Calculated properties

Crystal	Symmetry	System	Theory	Remark	Result	expt.
chalcopyrite SnZnAs2	-	-	HSEsol	-	computed largest eigenvalue gap in the neighborhood of the Fermi level 0.588 eV; computed energy gap between occupied and unoccupied states 0.588 eV	band gap 0.7 eV (polycrystal, thermal gap from Arrhenius slope of high-temperature conductivity)
Ge6SSe4Te	P3m1, #156	neutral antisite S on the Se sublattice (site 2 of 4), 36-atom cell	HSE06	-	computed largest eigenvalue gap in the neighborhood of the Fermi level 0.510 eV; computed energy gap between occupied and unoccupied states 0.510 eV	-
Ga2TeSe	P3m1, #156	-	PBE0	-	computed largest eigenvalue gap in the neighborhood of the Fermi level 1.557 eV; computed energy gap between occupied and unoccupied states 1.557 eV	GaTe0.5Se0.5 (alloy, monoclinic, C2/m): band gap 1.8 eV (nanostructure, photoluminescence)
SrSiO3	Pm-3m	Te substituting for Si, 1 in 8	HSE06	-	computed largest eigenvalue gap in the neighborhood of the Fermi level 5.061 eV; computed energy gap between occupied and unoccupied states 5.061 eV	-
Pd2BaS4	P2_1/m, #11	-	GW (G0W0 from r2SCAN)	-	computed largest eigenvalue gap in the neighborhood of the Fermi level 1.754 eV; computed energy gap between occupied and unoccupied states 1.754 eV	-
NbFeSr2O6	P2_1/c, #14	neutral O-site vacancy (site 3 of 3), 40-atom cell	PBEsol0	not the ground state	computed largest eigenvalue gap in the neighborhood of the Fermi level 1.175 eV; computed energy gap between occupied and unoccupied states 0.000 eV; net magnetic moment of the simulation cell (spin only) 18 μB; maximum local spin moment 4.073 μB	undoped NbFeSr2O6 (cubic double perovskite, Fm-3m): band gap 2.06 eV
ScLuLa2O6	P-6m2, #187	Y at the Lu position, 1 in 4	DD-PBE0	-	computed largest eigenvalue gap in the neighborhood of the Fermi level 5.599 eV; computed energy gap between occupied and unoccupied states 5.599 eV	-
YNa2KCl6	R3, #146	-	AM05	-	computed largest eigenvalue gap in the neighborhood of the Fermi level 5.227 eV; computed energy gap between occupied and unoccupied states 5.227 eV	-
SnTl2MgS4	I-42m, #121	-	r2SCAN+rVV10	-	computed largest eigenvalue gap in the neighborhood of the Fermi level 1.107 eV; computed energy gap between occupied and unoccupied states 1.107 eV	-
GaBAs2	P3m1, #156	-	HSE06	-	computed largest eigenvalue gap in the neighborhood of the Fermi level 0.878 eV; computed energy gap between occupied and unoccupied states 0.878 eV	-
Ga6PAs5	Pmm2, #25	Sn at the Ga position (site 1 of 4), 1 in 24	HSE06	-	computed largest eigenvalue gap in the neighborhood of the Fermi level 1.242 eV; computed energy gap between occupied and unoccupied states 0.000 eV	-
IrRb3O4	I4/mmm, #139	-	HISS	doubtful	computed largest eigenvalue gap in the neighborhood of the Fermi level 2.343 eV	-
SnMgGe2O6	R3, #146	Bi at the Ge position (site 2 of 2), 1 in 8	HSE06	-	computed largest eigenvalue gap in the neighborhood of the Fermi level 2.699 eV; computed energy gap between occupied and unoccupied states 0.000 eV; maximum local spin moment 0.111 μB	-
Al2GaIn3P6	Pm, #6	-	DD-r2SCANH	-	computed largest eigenvalue gap in the neighborhood of the Fermi level 2.290 eV; computed energy gap between occupied and unoccupied states 2.290 eV	-
In3AlAs2Sb2	P1	-	HSE06	-	computed largest eigenvalue gap in the neighborhood of the Fermi level 0.524 eV; computed energy gap between occupied and unoccupied states 0.524 eV	-
SnZrS2Se2	P-3m1, #164	-	r2SCAN+rVV10	-	computed largest eigenvalue gap in the neighborhood of the Fermi level 0.410 eV; computed energy gap between occupied and unoccupied states 0.410 eV	-
NbKO3	Amm2, #38	neutral O self-interstitial, 30-atom cell	GGA-PBEsol	-	computed largest eigenvalue gap in the neighborhood of the Fermi level 1.691 eV; computed energy gap between occupied and unoccupied states 1.691 eV	-
Au4Tl2S3	Pmmn, #59	Ni at the Au position (site 2 of 2), 1 in 16	r2SCAN+rVV10	-	computed largest eigenvalue gap in the neighborhood of the Fermi level 0.485 eV; computed energy gap between occupied and unoccupied states 0.485 eV	undoped Au4Tl2S3 (phase not stated): band gap 1.63 eV (direct)
CaP2N4	Cc, #9	Sb at the P position (site 2 of 2), 1 in 8	HSE06	-	computed largest eigenvalue gap in the neighborhood of the Fermi level 3.748 eV; computed energy gap between occupied and unoccupied states 3.748 eV	-
monoclinic As2Te3	-	Co at the As position (6-fold site), 1 in 12	TASK	-	computed largest eigenvalue gap in the neighborhood of the Fermi level 0.761 eV; computed energy gap between occupied and unoccupied states 0.761 eV	undoped As2Te3 (C2/m): band gap 0.43 eV
Cd2HgS3	Cm	Cu substituting for Cd (site 4 of 4), 1 in 12	HSE06	-	computed largest eigenvalue gap in the neighborhood of the Fermi level 0.730 eV; maximum local spin moment 0.335 μB	-
PdRaO3	P6_3mc, #186	-	HISS	-	computed largest eigenvalue gap in the neighborhood of the Fermi level 3.960 eV; computed energy gap between occupied and unoccupied states 3.960 eV	-
GeSi3	Pmm2, #25	-	B1WC	-	computed largest eigenvalue gap in the neighborhood of the Fermi level 0.863 eV; computed energy gap between occupied and unoccupied states 0.863 eV	-
Mg2PbF6	P-31m	neutral F vacancy, 27-atom cell	GGA-PBEsol	-	computed largest eigenvalue gap in the neighborhood of the Fermi level 3.674 eV; computed energy gap between occupied and unoccupied states 0.613 eV	-
Zn5Mg3S5Te3	P3m1, #156	neutral Zn-site vacancy (site 3 of 5), 48-atom cell	HSE06	doubtful: the moment doesn't fit the electron count, so bands are partly filled on this k-mesh	computed largest eigenvalue gap in the neighborhood of the Fermi level 1.805 eV; computed energy gap between occupied and unoccupied states 0.000 eV; net magnetic moment of the simulation cell (spin only) 1 μB; maximum local spin moment 0.212 μB	-
Zn2Mg2CsAs3	Pmmm, #47	Li at the Zn position, 1 in 8	GGA-PBEsol	-	computed largest eigenvalue gap in the neighborhood of the Fermi level 0.866 eV; computed energy gap between occupied and unoccupied states 0.000 eV	-
In4Al4P5Sb3	Pm	-	HSE06	-	computed largest eigenvalue gap in the neighborhood of the Fermi level 0.858 eV; computed energy gap between occupied and unoccupied states 0.858 eV	-
Sn2TiZr2Se10	C2/m, #12	neutral Se-site vacancy (next to 2 Ti and 1 Zr), 30-atom cell	HSEsol	-	computed largest eigenvalue gap in the neighborhood of the Fermi level 0.974 eV; computed energy gap between occupied and unoccupied states 0.105 eV	-
CaIrO3-type MgGeO3	-	-	optB88-vdW	-	computed largest eigenvalue gap in the neighborhood of the Fermi level 2.903 eV; computed energy gap between occupied and unoccupied states 2.903 eV	MgGeO3 (Pbca): optical gap 5.68 eV (polycrystal, 295 K, diffuse reflectance)
pyrite-type RuS2	-	-	HSE06	-	computed largest eigenvalue gap in the neighborhood of the Fermi level 1.810 eV; computed energy gap between occupied and unoccupied states 1.810 eV	band gap 1.3 eV (indirect)
Ba2GeO4	I4/mmm, #139	Na at the Ba position, 1 in 10	HSE06	-	computed largest eigenvalue gap in the neighborhood of the Fermi level 4.012 eV; computed energy gap between occupied and unoccupied states 0.000 eV; net magnetic moment of the simulation cell (spin only) 1 μB; maximum local spin moment 0.105 μB	-
GeSi5N8	I-4, #82	neutral N-site vacancy (next to 3 Si), 28-atom cell	HSE06	-	computed largest eigenvalue gap in the neighborhood of the Fermi level 1.547 eV; computed energy gap between occupied and unoccupied states 1.145 eV; net magnetic moment of the simulation cell (spin only) 1 μB; maximum local spin moment 0.219 μB	-